[optB88-vdW] CdSnS2 (cadmium tin sulfide) (P4mm): volume = 25.0 Å^3/atom
[DFT-r2SCAN] TiVAl2 intermetallic (Pmmm), on the lattice of TiVSi2: DOS within ~0.2 eV of EF = 0.677 states/eV per atom, Fermi velocity averaged over the Fermi surface = 3.996 10⁵ m/s
[AM05] ZrVSi2 (zirconium vanadium silicide) (Pmn2_1): volume = 15.0 Å^3/atom
[GLLB-SC] SnSiC2 (P3m1): reciprocal of the direction-averaged inverse hole effective mass = 0.455 m₀
[DFT-PBE] delafossite PrCuO2, -2% uniaxial strain along [1-100] (remark: doubtful: the cells may be in different spin or electronic states, so their differences needn't come from the stated change): DOS within ~0.2 eV of EF = 1.001 states/eV per atom, Fermi velocity averaged over the Fermi surface = 0.574 10⁵ m/s, E(ε) − E(0) = 0.353 meV per atom
[DFT-PBEsol] α-bismuth triborate (C2), -2.4% uniaxial strain along [001] (remark: doubtful): cell length b = 5.149 Å [experiment: BiB3O6 (C2): a = 7.12, b = 4.995, c = 6.508 Å (four-circle X-ray diffraction, on the paper's own axes)]
[DFT-PBE] Na2KS3 (sodium potassium sulfide) (Amm2), +2.25% uniaxial strain along [100], other dimensions held: reciprocal of the direction-averaged inverse hole effective mass = 1.446 m₀, E(ε) − E(0) = 1.208 meV per atom, uniaxial stress (tension positive) = 0.820 GPa
[SCAN] CsCl-type cesium iodide (Pm-3m), -1.2% biaxial strain in the (110) plane: volume = 47.8 Å^3/atom [experiment: unstrained CsI (Pm-3m): volume 47.62 Å³/atom (diffraction)]
[DFT-PBE] LiRuIn2 intermetallic (Fm-3m): volume = 17.3 Å^3/atom [experiment: volume 16.69 Å³/atom (diffraction)]
[PET-OMat-S (machine-learned potential)] PdNi intermetallic (C2/m): volume = 13.2 Å^3/atom
[HSE06@PBE] Sn2Ge2SSe3 (Pm): calculated band gap = 1.07 eV
[MACE-MPA-0 (machine-learned potential)] Hf3ZrNb2N6 (hafnium zirconium niobium nitride) (P-3m1): single-crystal elastic constant C44 = 153.1 GPa, isotropic Poisson ratio (VRH) = 0.315, longitudinal acoustic velocity (polycrystalline average) = 6.343 km/s, polycrystalline transverse sound velocity = 3.297 km/s, Debye temperature derived from elastic moduli = 485.9 K